{"compound": "orthorhombic Hf5ZrZn2O2", "space_group": "Amm2", "system": "under 8 GPa", "method": "HSE", "cell volume per atom [Å^3/atom]": 15.7}
{"compound": "orthorhombic Ga2O3", "space_group": "Pnma", "observed": "Ga2O3 (C2/m): volume = 10.44 Å³/atom (273 K, diffraction)", "method": "r²SCAN", "cell volume per atom [Å^3/atom]": 11.6}
{"compound": "tetragonal K4Ca4AsP3", "space_group": "I4mm", "method": "r²SCAN", "cell volume per atom [Å^3/atom]": 31.9}
{"compound": "cubic NiCo2", "space_group": "Fd-3m", "method": "GGA-PBEsol", "cell volume per atom [Å^3/atom]": 11.0}
{"compound": "hexagonal CeCo2Al3", "space_group": "P6/mmm", "method": "r²SCAN", "remark": "doubtful", "cell volume per atom [Å^3/atom]": 16.1}
{"compound": "trigonal Ru7RhNi2", "space_group": "P3m1", "method": "GGA-PBEsol", "cell volume per atom [Å^3/atom]": 12.9}
{"compound": "triclinic Zn2HgTe3", "space_group": "P1", "method": "GGA-PBEsol", "cell volume per atom [Å^3/atom]": 26.8}
{"compound": "BaIrF6", "space_group": "R-3m", "system": "-3% uniaxial strain along [11-20]", "observed": "unstrained BaIrF6 (R-3): volume = 14.38 Å³/atom (293 K, diffraction)", "method": "r²SCAN", "cell volume per atom [Å^3/atom]": 14.6}
{"compound": "rhombohedral Pb5SnZnTe7", "space_group": "R3m", "method": "GFN1-xTB (tight binding)", "cell volume per atom [Å^3/atom]": 28.6}
{"compound": "tetragonal Nb6AlGa", "space_group": "P-4m2", "method": "GGA-PBEsol", "cell volume per atom [Å^3/atom]": 16.9}
{"compound": "orthorhombic Nb2Ru2GeSi", "space_group": "Pmc21", "method": "GGA-PBEsol", "cell volume per atom [Å^3/atom]": 14.9}
{"compound": "SrGeP2O8", "space_group": "C2/m", "system": "+2.4% biaxial strain in the (001) plane", "observed": "unstrained SrGeP2O8 (C2/c): volume = 12.17 Å³/atom (293 K, diffraction)", "method": "SevenNet-l3i5 (machine-learned potential)", "cell volume per atom [Å^3/atom]": 13.2}
{"compound": "orthorhombic Mn13Fe3", "space_group": "Amm2", "system": "+2.4% (100) biaxial strain", "method": "MEAM (force field)", "cell volume per atom [Å^3/atom]": 12.5}
{"compound": "orthorhombic Mg3YLu2Pd2Au", "space_group": "Amm2", "method": "r²SCAN", "cell volume per atom [Å^3/atom]": 21.3}
{"compound": "Hf5Au3", "space_group": "P4/mmm", "method": "PET-MAD-S 1.6 (machine-learned potential)", "cell volume per atom [Å^3/atom]": 20.0}
{"compound": "tetragonal MnCu4S5", "space_group": "I-4", "method": "MACE-MPA-0 (machine-learned potential)", "cell volume per atom [Å^3/atom]": 18.0}
{"compound": "TiNbN2", "space_group": "P4/mmm", "system": "-1.6% biaxial strain in the (001) plane", "method": "mBEEF", "cell volume per atom [Å^3/atom]": 9.8}
{"compound": "PdNi4Cu4In3", "space_group": "P3m1", "system": "at 9 GPa", "method": "r2SCAN+rVV10", "cell volume per atom [Å^3/atom]": 12.7}
{"compound": "tetragonal Bi4Ti3O12", "observed": "Bi4Ti3O12 (Fmmm): volume = 12.97 Å³/atom (diffraction)", "method": "PET-MAD-S 1.6 (machine-learned potential)", "cell volume per atom [Å^3/atom]": 12.5}
{"compound": "monoclinic RbLiO6", "space_group": "C2/m", "method": "GGA-PBEsol", "cell volume per atom [Å^3/atom]": 13.8}
{"compound": "H4MnBi3NS6", "space_group": "R3", "method": "GGA-PBEsol", "cell volume per atom [Å^3/atom]": 18.5}
{"compound": "orthorhombic FeRuN4", "space_group": "P21212", "method": "HSE", "cell volume per atom [Å^3/atom]": 8.2}
{"compound": "SiH4", "space_group": "I-43m", "system": "-1.6% biaxial strain in the (111) plane", "method": "DFT-LDA", "cell volume per atom [Å^3/atom]": 10.3}
{"compound": "Pb3SnSe3Te", "space_group": "Amm2", "system": "-1% biaxial strain in the (001) plane", "method": "DFT-LDA", "cell volume per atom [Å^3/atom]": 27.7}